[evGW0@PBEsol] Ge3O2Se4 (P1), +2.4% biaxial strain in the (010) plane: calculated electronic band gap = 2.42 eV
[HSE06] Al2BP3 (P3m1), -1.5% biaxial strain in the (0001) plane: calculated electronic band gap = 1.59 eV
[LDA] GaO4V (Cmcm): calculated electronic band gap = 3.15 eV
[DD-PBE0] K2ZnSnTe4 (I-42m): calculated electronic band gap = 1.44 eV
[HSE06] Ba2PbSe4Sr (P2/m), +0.75% biaxial strain in the (001) plane: calculated electronic band gap = 2.89 eV
[rev-vdW-DF2] delafossite O2PdRh: calculated electronic band gap = 0.00 eV; vs expt.: band gap 0 eV (metallic, no gap)
[HSE06] BiSb3Sc4 (Cmmm): calculated electronic band gap = 0.00 eV
[TASK] AsKLi2 (R-3m), on the lattice of KLi2P: calculated electronic band gap = 2.18 eV
[LAK] C6GeSi3 (Cm), +0.75% biaxial strain in the (100) plane: calculated electronic band gap = 1.24 eV
[HSE12s] C2PTa3 (P6_3/mmc): calculated electronic band gap = 0.00 eV
[HSE06] MnGa2In6 (P-62m): calculated electronic band gap = 0.00 eV
[HSE12s] CoCuTi2 (Imm2) (remark: doubtful: it relaxed to a cell whose proportions differ from the given one's by over 8%): calculated electronic band gap = 0.00 eV
[revTPSS] Sc2Se (P-3m1): calculated electronic band gap = 0.00 eV
[HSE06] AsB4N2P (P3m1), +2.25% shear strain between [11-20] and [0001] (remark: doubtful): calculated electronic band gap = 0.36 eV
[PBEsol] Ca4HIN2 (R-3m): calculated electronic band gap = 2.00 eV
[HSE06] S2TeZn3 (I-4m2), -1% uniaxial strain along [001]: calculated electronic band gap = 2.23 eV
[r2SCAN] CaPb2SnTe4 (P4/mmm), -1.2% biaxial strain in the (001) plane: calculated electronic band gap = 0.85 eV
[M05] SSe2Sr3 (P-3m1): calculated electronic band gap = 4.34 eV
[PBEsol] AgAuBi2In2 (F222): calculated electronic band gap = 0.00 eV
[LDA] PS2 (C2/m): calculated electronic band gap = 0.70 eV
[r2SCAN+rVV10] CuIn3La4 (Pmm2): calculated electronic band gap = 0.00 eV
[HISS+SOC] AsBiMg2O6 (Cmcm): calculated electronic band gap = 5.01 eV
[HSE06] CoNb2Ta2 (I4/mmm): calculated electronic band gap = 0.00 eV
[r2SCAN] CuPt-ordered AsIn2P: calculated electronic band gap = 0.47 eV
[HSE06] F3TlV (Pm-3m): calculated electronic band gap = 2.48 eV
[r2SCAN+rVV10] Ba2FInO3 (P4/nmm), +2% biaxial strain in the (001) plane, other dimensions held: calculated electronic band gap = 2.62 eV; vs expt.: unstrained Ba2FInO3 (P4/nmm): band gap 4.28 eV (powder, diffuse reflectance)
[MS-PBEl] AlMo2W (P4/mmm): calculated electronic band gap = 0.00 eV
[PBEsol] Ti4AgAl5 (P4/mmm), on the lattice of Ni4AgAl5: calculated electronic band gap = 0.00 eV
[HSE06] In3GaN4 (R3m): calculated electronic band gap = 0.78 eV
[evGW@r2SCAN] SSe3Sn2Zn2 (R3m): calculated electronic band gap = 1.05 eV
[HSE06] CsK3S2 (P-4m2): calculated electronic band gap = 2.91 eV
[DD-r2SCANH+SOC] Mg2SSe2TeZn2 (Pmm2): calculated electronic band gap = 2.87 eV